Simulation summary

Mg2Ge2Se3Te3 (Cm, #8), +1% isotropic strain within the (001) plane; r2SCAN+rVV10; V/N 27 Å³ per atom
Au7PtTi (Imm2, #44); r2SCAN+SOC; V/N 17 Å³ per atom
PbZrO3 (Amm2), +1.5% uniaxial strain along [001]; DFT-PBEsol; V/N 15 Å³ per atom; vs lab value: unstrained PbZrO3 (Amm2): volume = 14.36 Å³/atom (diffraction)
Ru3Mn (Pmmn, #59), +1.2% isotropic strain within the (001) plane; DFT-r2SCAN; V/N 13 Å³ per atom
Al2Fe5 (R-3m, #166); SevenNet-0 (machine-learned potential); V/N 12 Å³ per atom
ZrHf2SeTe5 (P3m1, #156); r2SCAN+D3(BJ); V/N 30 Å³ per atom
GaZn3Au4Ca2 (P-4m2, #115), uniaxial [110] strain of -3%; DFT-PBEsol; V/N 19 Å³ per atom
Y2SbTe (Fd-3m, #227); PET-MAD-S 1.6 (machine-learned potential); V/N 30 Å³ per atom
GaZnNO (Pca2_1, #29), uniaxial [100] strain of -3%; DFT-r2SCAN; V/N 12 Å³ per atom
GaAl2Sb3 (P3m1), P3m1 order with 17% unlike pairs; DFT-PBEsol; V/N 29 Å³ per atom
BiAgSr2 (P4/mmm, #123), P4/mmm-type order, 67% pairs of dissimilar atoms; PET-OMat-S (machine-learned potential); V/N 33 Å³ per atom
PtPdSe3S (P-1), P-1 order with 42% unlike pairs; r2SCAN+D3(BJ); V/N 22 Å³ per atom
fcc argon, external pressure of 6 GPa; DFT (LDA) (remark: doubtful: the pseudopotential, basis or grid may have caused an error); V/N 22 Å³ per atom
tristrontium aluminate (Sr3Al2O6) (I4/mmm, #139); SevenNet-0 (machine-learned potential); V/N 13 Å³ per atom
CdAuF5 (P-1), -0.75% biaxial strain in the (001) plane; DFT-r2SCAN; V/N 16 Å³ per atom
Ga2Ti5ZrO2 (Amm2, #38); DFT-HSE06; V/N 14 Å³ per atom
ZnCoZrSc (P4mm, #99); MACE-MPA-0 (machine-learned potential); V/N 17 Å³ per atom
Nb2Ta2Ti2C3 (C2/m, #12), uniaxial [100] strain of +0.75%; DFT-PBEsol; V/N 13 Å³ per atom
AlZn2Au8 (C2/m, #12), -1% isotropic strain within the (100) plane; DFT-r2SCAN; V/N 17 Å³ per atom
Ba2ZrS2Te2 (I4/mmm), +1.5% uniaxial strain along [001]; DFT-r2SCAN; V/N 32 Å³ per atom
Ni4PtFe2 (Imm2, #44); DFT-r2SCAN; V/N 12 Å³ per atom
PdSrAs2O6 (R3m, #160); DFT-PBEsol; V/N 16 Å³ per atom
InPdMn2 (F-43m, #216); SevenNet-l3i5 (machine-learned potential); V/N 16 Å³ per atom
SnHf4S4Se6 (P3m1, #156), uniaxial [1-100] strain of +2%; rev-vdW-DF2; V/N 24 Å³ per atom